Computed values

r2SCAN gives Ni7In3 (C2/m) a cell parameter a of 13.53 Å, a b-axis lattice constant of 3.821 Å, a lattice constant c of 5.275 Å, a calculated density of 9.561 g/cc, a mean nearest-neighbour (NN) spacing of 2.550 Å and a conventional unit cell angle β of 105.8 deg.

r2SCAN predicts that Ag₇Al (P1̄) has an average DOS within approximately ±0.4 eV of the Fermi level of 0.263 states/eV per atom.

r²SCAN-L predicts that the Ta_Ti defect in TiV₅Pd₂ (P4̄m2) (1 in 4) (remark: doubtful: it includes the strain energy of another functional's geometry) has a substitution energy of 0.47 eV.

r²SCAN+rVV10 gives the V_Zr× defect (site 2 of 2) in Hf₃Zr₂S₉Se (P3m1) (45-atom cell, from the pure elements) (remark: doubtful: it includes the strain energy of another functional's geometry) a ΔE_f of 7.81 eV.

HISS gives Hf₂TaNbCr₂N₆ (C2) (remark: doubtful) an enthalpy of mixing ΔH_mix from the C2/m end members HfNbCrN₃ and HfTaCrN₃ of -10.22 meV per atom.

r2SCAN gives the (112̄0) face of KAuCl₂ (P6₃/mmc) (7.4 Å film) an ionization potential of 5.97 eV.

HISS+SOC gives W3Mo2S7Se3 (Cm) a theoretical min. direct gap of 1.930 eV and a reciprocal of the direction-averaged inverse hole effective mass of 0.631 m₀.

HSE06 gives the (010) face of Sr₂CaAu (Pnma) (15.5 Å film) (remark: doubtful: it includes the strain energy of another functional's geometry) a surface energy σ of 0.43 J/m2.

HSE06 predicts that the (100) face of Ta₈Nb₅ (P1̄) (10.5 Å film) has an average DOS within approximately ±0.2 eV of the Fermi level of 0.870 states/eV per atom.

r²SCANh gives Si₅Ge₃Sn₂ (Imm2) a theoretical max. energy gap near E_F of 0.645 eV and a theoretical HOMO-LUMO energy gap ΔE_HL of 0.645 eV.

PBEsol+DMFT predicts that an atomically thin sheet of TiMn₂S₆ (C2/m) (1 layer) has a maximum dynamically screened moment of a d shell in the paramagnetic state of 3.134 μ_B and a largest instantaneous d-electron local moment of 3.372 μ_B.

LDA predicts that Ni₆Ga₈Al (R3̄) has an average DOS within approximately ±0.4 eV of the Fermi level of 0.282 states/eV per atom.

PBEsol predicts that the Bi_Mg defect in Ca₃MgN (Pm3̄m) (1 in 8) has a substitution energy of -2.58 eV.

r2SCAN predicts that K4ZnBi2 (C2221) has a cell parameter a of 6.281 Å, a b-axis lattice constant of 10.56 Å and a lattice constant c of 17.33 Å. Experiment gives it a = 6.176, b = 10.596, c = 17.466 Å (293 K, diffraction, on the paper's own axes).

PBEsol gives Cs₂AgAuBr₂Cl₄ (Fmmm) a formation energy per atom of -1.12 eV/atom.

HSE12s+SOC predicts that Cd₆HgSe₇ (R3m) has a theoretical max. energy gap near E_F of 0.983 eV and a theoretical HOMO-LUMO energy gap ΔE_HL of 0.983 eV.